DFT results

tetragonal Ti5Te4 in I4/m, No. 87, (110) face by r2SCAN+rVV10 → WF 3.8 eV
ThSb in Pm-3m by r2SCAN → shear elastic modulus 39 GPa, elastic modulus 102 GPa
Cu4Mo5O17 in P-1 by r2SCAN → compression modulus 86 GPa
tetragonal yttrium oxytungstate in I-42m, No. 121 by r2SCAN → magnetic moment 0.0 μB per atom
Yb2Fe3O7 in P63/mmc by r2SCAN → theoretical density 7.08 g/cm^3, energy above the lowest-energy combination of other phases 18 meV/atom, cohesive energy E_c 5.55 eV atom⁻¹, Fermi-level density of states 0.82 per eV per atom
orthorhombic Ag3SbO4 in C2221, No. 20 by r2SCAN+rVV10 → magnetic moment 0.0 μB per atom
full-Heusler Pd2HfIn by r2SCAN → magnetic moment 0.0 μB per atom
trigonal CaSiTeO6 in P312, No. 149 by r2SCAN → magnetic moment 0.0 μB per atom
rhombohedral ZrP2Se6 in R3, No. 146 by HSE06 → calculated band-gap energy 2.3 eV
monoclinic strontium hypophosphite in C2/c, No. 15 by r2SCAN+rVV10 → ΔE_f -1.7 eV atom⁻¹
cubic HfSnF6 in Fm-3m, No. 225 by HSE06 → calculated smallest direct gap 5.76 eV
EuCoGe3 in I4mm by r2SCAN → compression modulus 95 GPa [lab value: bulk modulus 75.6 GPa (BaNiSn3-type tetragonal, 300 K, synchrotron powder XRD)]
rhombohedral Lu6WO12 in R-3, No. 148 by r2SCAN → shear elastic modulus 75 GPa, elastic modulus 196 GPa
orthorhombic dichlorodifluoromethane in Fdd2, No. 43 by r2SCAN+rVV10 → ΔE_f -1.1 eV atom⁻¹
corundum-type In2O3 in R-3c by r2SCAN → ΔE_f -1.8 eV atom⁻¹ [lab value: formation enthalpy -925.92 kJ/mol (α, 298 K)]
orthorhombic Ca3GaAs3 in Pnma, No. 62 by r2SCAN → ΔE_f -1.2 eV atom⁻¹
rhombohedral GaAlSb2 in R3m, No. 160 by r2SCAN → shear elastic modulus 33 GPa, elastic modulus 83 GPa
orthorhombic hafnium titanate in P21212, No. 18 by HSE06 → atomic volume 11 A^3/atom
Sm2Ir2Al in Immm by PBEsol → PBEsol band gap excluding f states (at the Hubbard-I valence) 0.0 eV
orthorhombic Mg2GeSiN4 in Pmn21, No. 31 by r2SCAN+rVV10 → calculated band-gap energy 3.1 eV
rhombohedral Bi2Po3 in R-3m, No. 166 by r2SCAN+rVV10 → magnetic moment 0.0 μB per atom
rhombohedral Zr2MnFe3 in R-3m, No. 166, (20-25) face by r2SCAN → specific surface energy 2.4 J m-2
Tc2FeGa3 in P4/mmm by r2SCAN → atomic volume 14 A^3/atom
orthorhombic silicon monoselenide in Cmc21, No. 36 by r2SCAN → electronic part of the relative permittivity at the r²SCAN level 7.65
cubic zinc oxide in F-43m, No. 216 by HSE06 → calculated smallest direct gap 2.38 eV, theoretical density 5.66 g/cm^3 [lab value: band gap 3.27 eV (zinc blende); ZnO (wurtzite, P63mc): density 5.675 g/cm³ (298 K, X-ray)]
VTe3 in Cmcm by r2SCAN+rVV10 → maximum local magnetic moment 1.06 μ_B, μ_0M_s 0.00 T, Fermi-level spin polarization magnitude 0.00 %, energy of the lowest non-ferromagnetic order relative to the ferromagnetic state -19 meV per magnetic atom
tetragonal LaPdAl3 in I4mm, No. 107, (110) face by r2SCAN → specific surface energy 1.4 J m-2
orthorhombic Zr2Ir3Si5 in Ibam, No. 72 by r2SCAN → theoretical density 9.52 g/cm^3, energy above the lowest-energy combination of other phases 3 meV/atom, cohesive energy E_c 6.50 eV atom⁻¹, Fermi-level density of states 0.23 per eV per atom
MgZnS2 in P-4m2 by HSE06 → calculated smallest direct gap 3.81 eV
orthorhombic SrAg2GeS4 in Ama2, No. 40 by r2SCAN → shear elastic modulus 18 GPa, elastic modulus 48 GPa
calcium ferrite-type CaAl2O4 in Pnma, (001) surface by r2SCAN → specific surface energy 1.7 J m-2
tetragonal RbLiHgS2 in I-4m2, No. 119 by r2SCAN → atomic volume 24 A^3/atom